Calculated properties

Q: What does HSE06@PBE give for AlB₂P₃ (space group P3m1, #156) (+0.5% uniaxial strain along [0001])?
A: The theoretical minimum vertical band gap is 2.275 eV.

Task: estimate the PBE+D3(BJ) result for Hf₂SSeTe₂ (space group Cm, #8).
Answer: density of states within about 0.4 eV of the Fermi energy 0.202 states/eV per atom

Q: What does LDA give for mercury bromide (HgBr) (space group I4/mmm, #139)?
A: The mean atomic volume is 27.8 Å3/atom.
Measurements on it find a volume of 30.00 Å³/atom (diffraction).

Task: estimate the PBE+D3(BJ) result for SiC₃ (space group Pmm2, #25) (at 4 GPa).
Answer: density of states within about 0.2 eV of the Fermi energy 0.054 states/eV per atom

Task: estimate the LDA result for barium tin sulfide (BaSnS₂) (space group P2₁/c, #14) (+1% biaxial strain in the (010) plane).
Answer: length of lattice vector a 6.054 angstrom, b lattice parameter 11.80 angstrom, c-axis lattice parameter 6.206 angstrom, ρ_calc 4.838 g/cc, average nearest-neighbor distance 2.666 angstrom and shortest center-to-vertex distance in the S coordination polyhedron 2.513 angstrom
As measured, BaSnS2 (monoclinic, P21/c) has a = 6.092, b = 12.162, c = 6.246 Å (P21/c setting, powder XRD, on the paper's own axes). As measured, unstrained BaSnS2 (monoclinic, P21/c) has a density of 4.6298 g/cm³ (X-ray density).

Task: estimate the PBEsol result for magnesium gadolinium germanide (MgGd₂Ge₂) (space group P4/mbm, #127) (+1% biaxial strain in the (100) plane).
Answer: c-axis lattice parameter 4.266 angstrom, ρ_calc 7.144 g/cc, average nearest-neighbor distance 2.765 angstrom, shortest center-to-vertex distance in the Gd coordination polyhedron 2.963 angstrom, d_max from Gd to its first coordination shell 3.810 angstrom and strain perpendicular to the (100) plane -0.728 %
Measurements on unstrained MgGd2Ge2 (P4/mbm) find a = 7.29, c = 4.28 Å (X-ray diffraction).

Q: What does GW (G0W0 from PBE) give for Janus SnSSe (space group P3m1) (-2.4% biaxial strain in the (0001) plane)?
A: The theoretical band gap Eg is 1.21 eV.
As measured, SnSSe (alloy, P-3m1) has a band gap of 1.59 eV (nanostructure, diffuse reflectance).

Task: estimate the PBE result for wurtzite ZnSe (space group P6₃mc, #186).
Answer: electron band mass 0.10 m_e
In the lab, ZnSe (F-43m) shows an electron mass of 0.13 m_e.

Task: estimate the PBEsol result for V2HfSi (space group Fm-3m) (+3% uniaxial strain along [001], other dimensions held) (remark: doubtful).
Answer: average nearest-neighbor distance 2.680 angstrom, shortest center-to-vertex distance in the V coordination polyhedron 2.680 angstrom and d_max from V to its first coordination shell 2.680 angstrom

Q: What does PBEsol give for titanium chromium nitride (TiCrN₂) (space group Pmm2, #25)?
A: The mean atomic volume is 8.6 Å3/atom.

Q: What does PET-OMat-S+D3(BJ) (machine-learned potential) give for ZrSn3S8 (space group R-3m)?
A: The Hill shear modulus is 24.21 GPa, the polycrystalline Young's modulus (Hill) is 60.87 GPa, the elastic stiffness constant C11 is 82.60 GPa, the elastic stiffness constant C12 is 25.97 GPa, the elastic stiffness constant C13 is 19.58 GPa and the elastic stiffness constant C33 is 80.74 GPa.

Q: What does PW91 give for yttrium scandium indium nitride (Y₂Sc₂InN₅) (space group R3m, #160)?
A: The orientationally averaged effective hole mass (harmonic average) is 0.431 m_e.

Task: estimate the r2SCAN result for sodium lanthanum tin oxide (NaLaSn₂O₆) (space group P4/mmm, #123).
Answer: mean atomic volume 13.2 Å3/atom

Task: estimate the HSEsol result for zinc-blende SiGe.
Answer: theoretical minimum vertical band gap 2.576 eV

Task: estimate the PBEsol result for ZrSi2O6 (space group C222).
Answer: electron band mass 0.69 m_e

Q: What does LDA give for FeAl2F9 (space group P-3m1) (+1% biaxial strain in the (0001) plane)?
A: The net magnetization is 0.42 μB per atom.